DFT results

rVV10 run on FeTaSe4 (P-6m2), spins alternating (10-10) planes finished: density ρ = 7.150 g/cm^3, nearest-neighbor distance averaged over all atoms = 2.539 angstrom
PET-OMAD-S (machine-learned potential) run on AuIn2 (R3m), +1.5% uniaxial strain along [0001], other dimensions held finished: strain energy = 1.652 meV/atom, uniaxial stress σ (positive in tension) = 1.543 GPa
DFT-PBEsol run on Cs3As5O9 (P31m) finished: harmonic mean of the directional hole effective masses = 1.702 m_0
AM05 run on BaPbO3 (Imma), started as C2/m finished: calculated minimum vertical band gap = 0.280 eV
DFT-r2SCAN run on ZrTiWSi6 (P2) finished: DOS near E_F (about ±0.2 eV) = 0.236 states/eV per atom
HSE06@PBE run on CdHgZn2S4 (P3m1), -1% biaxial strain in the (0001) plane finished: calculated VBM–CBM gap = 1.63 eV
PBE+U run on Gd3Ru2Ga (Fd-3m) finished: V/N = 21.7 Å3/atom
MACE-MPA-0 (machine-learned potential) run on Ru3PtNi8 (C2/m) finished: ΔE_f = 0.14 eV per atom
rigid-ion Morse (force field) run on MgZnO2 (P4/mmm), +3% biaxial strain in the (001) plane finished: strain energy = 15.11 meV/atom, mean in-plane stress (negative in compression) = 8.000 GPa
PBE+D3 run on Al3AsSb2 (I-4m2) finished: calculated VBM–CBM gap = 1.02 eV
r2SCAN+D3(BJ)-ATM run on W3S5Se (Cm) (remark: doubtful) finished: orientationally averaged electronic relative permittivity ε_r,∞ = 10.78, directionally averaged long-wavelength refractive index = 3.283
DFT-PBE run on Au3CuNi2Sn2 (Amm2) (remark: doubtful: it includes the strain energy of another functional's geometry) finished: ΔE_f = 0.00 eV per atom
MACE-MPA-0 (machine-learned potential) run on BeHg3S3Te (Pmm2) finished: ΔE_f = -0.01 eV per atom
DFT (LDA) run on Ge2Au2Te5 (P-3m1), -2.4% uniaxial strain along [1-100], other dimensions held (remark: doubtful) finished: DOS near E_F (about ±0.2 eV) = 0.384 states/eV per atom
DFT-r2SCAN run on Ga2Al2PAs3 (P-4m2) (remark: without LO-TO splitting) finished: highest optical phonon frequency at Γ = 427 cm⁻¹
DFT-PBE run on tetragonal Sr2MgWO6, -3.6% biaxial strain in the (001) plane (remark: without LO-TO splitting) finished: highest optical phonon frequency at Γ = 849 cm⁻¹; vs observed: unstrained Sr2MgWO6 (I4/m): highest zone-centre phonon = 857 cm⁻¹ (powder, Raman)
PET-OMat-S (machine-learned potential) run on ScBiAl2O6 (P-3m1) finished: V/N = 11.8 Å3/atom
DFT-PBE run on Si5C4Ge (I-4), +1% biaxial strain in the (001) plane, other dimensions held (remark: without LO-TO splitting) finished: highest optical phonon frequency at Γ = 728 cm⁻¹
DFT-r2SCAN run on Y3InC (Pm-3m), -2.4% biaxial strain in the (110) plane (remark: without LO-TO splitting) finished: highest optical phonon frequency at Γ = 401 cm⁻¹
optB88-vdW run on Sr2HfTiO6 (P4/mmm), at 6 GPa (remark: doubtful) finished: harmonic mean of the directional hole effective masses = 1.195 m_0
PET-OMAD-S+D3(BJ) (machine-learned potential) run on HfZrO4 (Pc) finished: V/N = 10.9 Å3/atom
r2SCAN+D3(BJ) run on beta-MgCl2, +1.5% biaxial strain in the (0001) plane, other dimensions held finished: calculated minimum vertical band gap = 6.215 eV; vs observed: unstrained MgCl2 (R-3m): band gap = 9.2 eV
MACE-MPA-0 (machine-learned potential) run on CTiO4 (I4_1/amd) finished: Voigt–Reuss–Hill shear modulus = 106.1 GPa, aggregate Young's modulus Y (VRH) = 267.7 GPa
DFT-PBEsol run on Mn2SeTe (Cm), -1% biaxial strain in the (010) plane finished: a = 7.076 angstrom, b-axis lattice constant = 4.261 angstrom, unit-cell edge length c = 6.989 angstrom, density ρ = 5.218 g/cm^3, nearest-neighbor distance averaged over all atoms = 2.494 angstrom, minimum first-shell coordination distance d_min of Te = 2.634 angstrom
DFT-r2SCAN run on orthorhombic LaYO3 (Pnma), started as Pnma finished: E − E(Cm) = -29.21 meV/atom
GW (G0W0 from PBE) run on wurtzite MgTe, +1.6% biaxial strain in the (11-20) plane finished: calculated minimum vertical band gap = 3.369 eV; vs observed: unstrained MgTe (β, wurtzite, P63mc): band gap = 3.49 eV (direct)
PET-OMAD-S+D3(BJ) (machine-learned potential) run on InSbSe2Te (R3m) finished: V/N = 25.5 Å3/atom
PBE+D3(BJ) run on SiPBr (Ima2) finished: electron band mass = 0.50 m_0
DFT-PBEsol run on V2C (Fd-3m), on the lattice of Ti2C (remark: doubtful) finished: DOS near E_F (about ±0.4 eV) = 1.218 states/eV per atom
DFT-PBE run on SrGeTeS6 (P312) finished: V/N = 25.6 Å3/atom
PBE+U run on Ni3ZnTa2O9 (P3c1) finished: ΔE_f = -2.29 eV per atom
DFT-r2SCAN run on CuAlTi2O6 (R3), +1.2% biaxial strain in the (0001) plane finished: a = 5.074 angstrom, unit-cell edge length c = 13.35 angstrom, density ρ = 4.724 g/cm^3, nearest-neighbor distance averaged over all atoms = 1.909 angstrom, minimum first-shell coordination distance d_min of Al = 1.900 angstrom, longest Al–neighbour distance in the first coordination sphere = 1.981 angstrom